compound	symmetry	experiment	theory	result
Cr2N	P-31m	-	HSE06	spin magnetic moment μS on the chromium atom 2.70 μB
rock-salt TiC	Fm-3m	volume 10.13 Å³/atom (diffraction)	r²SCAN, at 300 K with vibrations	average volume per atom 10 Å³/atom
corundum-type vanadium sesquioxide	-	bulk modulus 175 GPa (karelianite, corundum type, 300 K)	BEEF-vdW	compression modulus 195 GPa
double perovskite Ba2MgWO6	Fm-3m	a = 8.112 Å (single crystal, 300 K, single-crystal X-ray diffraction)	vdW-DF3-opt2	cell length a 8.104 Å